Simulation summary

HgPbS3Zn (P3m1) by MACE-MPA-0 (machine-learned potential) -> formation energy per atom -0.38 eV atom⁻¹
Ge3Si3Sn2 (Cm) by PET-MAD-S 1.6 (machine-learned potential) -> formation energy per atom 0.09 eV atom⁻¹
Li2NbS6V (R-3) by GGA-PBE -> formation energy per atom -0.92 eV atom⁻¹
CPbSnTi (P3m1) by r²SCAN+rVV10 (remark: doubtful: it includes the strain energy of another functional's geometry) -> formation energy per atom 0.11 eV atom⁻¹
Cs2F5OV (Cmcm) by PBE+U -> formation energy per atom -3.01 eV atom⁻¹
AsW (P6_3mc) by RPBE (remark: doubtful: it includes the strain energy of another functional's geometry) -> formation energy per atom 0.58 eV atom⁻¹
Mg3HgS2Se2 (Cm) by GGA-PBE -> formation energy per atom -1.04 eV atom⁻¹
Cu2GeSe3 (Cc) by PW91 (remark: doubtful: it includes the strain energy of another functional's geometry) -> formation energy per atom -0.25 eV atom⁻¹; vs experiment: formation enthalpy = -173.9 kJ/mol (powder, 298 K, EMF with a solid Cu+ electrolyte)
RbLiPb2Cl6 (P4/mmm) by GGA-PBE -> formation energy per atom -1.41 eV atom⁻¹
SnTe (Cmcm) by SevenNet-l3i5 (machine-learned potential) (remark: doubtful: it includes the strain energy of another functional's geometry) -> formation energy per atom -0.25 eV atom⁻¹; vs experiment: SnTe (NaCl structure (B1), Fm-3m): formation enthalpy = -61.2 kJ/mol, or -0.317 eV/atom (298 K)
BiO6Sr2Ta (Pmm2) by vdW-DF-C09 (remark: doubtful: it includes the strain energy of another functional's geometry) -> formation energy per atom -2.66 eV atom⁻¹
FeNiPt2 (Pmmm) by PET-OMat-S (machine-learned potential) -> formation energy per atom -0.20 eV atom⁻¹
GeNi2Si3Ti2 (Pm) by RPBE (remark: doubtful: it includes the strain energy of another functional's geometry) -> formation energy per atom -0.36 eV atom⁻¹
NbP3TaW (Cm) by GGA-PBEsol -> formation energy per atom -0.88 eV atom⁻¹
SZn (P6_3mc), initially P63mc, polymorph 1 by DFT-LDA (remark: doubtful: it includes the strain energy of another functional's geometry) -> formation energy per atom -0.90 eV atom⁻¹; vs experiment: SZn (phase not stated): formation enthalpy = -202.9 kJ/mol, or -1.051 eV/atom (298 K)
ZrW5N6 (C2/m) by GGA-PBEsol -> formation energy per atom -0.38 eV atom⁻¹
Ru4BiP (P4mm) by GGA-PBEsol -> formation energy per atom 0.22 eV atom⁻¹
LiO6Te2 (Fd-3m) by GGA-PBE -> formation energy per atom -0.93 eV atom⁻¹
Ba2AsTaO6 (P4/mmm) by MACE-MPA-0 (machine-learned potential) -> formation energy per atom -2.62 eV atom⁻¹
AgF3Zn (Pnma) by DFT-LDA -> formation energy per atom -1.97 eV atom⁻¹
Ge5N8Si (F-43m) by DFT-LDA (remark: doubtful: it includes the strain energy of another functional's geometry) -> formation energy per atom -0.56 eV atom⁻¹
Cd5Hg3Te8 (Pm), ordered Pm structure with 33% unlike-atom pairs by PET-OMat-S (machine-learned potential) -> formation energy per atom -0.34 eV atom⁻¹
InN2Y (P3m1) by PET-OMAD-S (machine-learned potential) -> formation energy per atom -0.81 eV atom⁻¹
B6N5Sb (R32) by rev-vdW-DF2 -> formation energy per atom -0.36 eV atom⁻¹
MgNiO2 (R-3m) by GGA-PBE -> formation energy per atom -1.62 eV atom⁻¹
GaB2P3 (P3m1) by r2SCAN meta-GGA -> formation energy per atom -0.25 eV atom⁻¹
AsNbO6Pb2 (Pmm2) by SevenNet-l3i5 (machine-learned potential) -> formation energy per atom -1.59 eV atom⁻¹
Li2NiO4Zr (C2/m) by GGA-PBE -> formation energy per atom -2.20 eV atom⁻¹
HfLaNaO6Pb (F-43m) by LAK (remark: doubtful: it includes the strain energy of another functional's geometry) -> formation energy per atom -2.60 eV atom⁻¹
Al2As5In5Sb2 (R3m) by PET-OMat-S (machine-learned potential) -> formation energy per atom -0.22 eV atom⁻¹
Pb2Si3 (C2/m) by PET-OMat-S (machine-learned potential) -> formation energy per atom 0.34 eV atom⁻¹
HgMg2S2Se (P3m1) by PBE+D3(BJ) (remark: doubtful: it includes the strain energy of another functional's geometry) -> formation energy per atom -0.97 eV atom⁻¹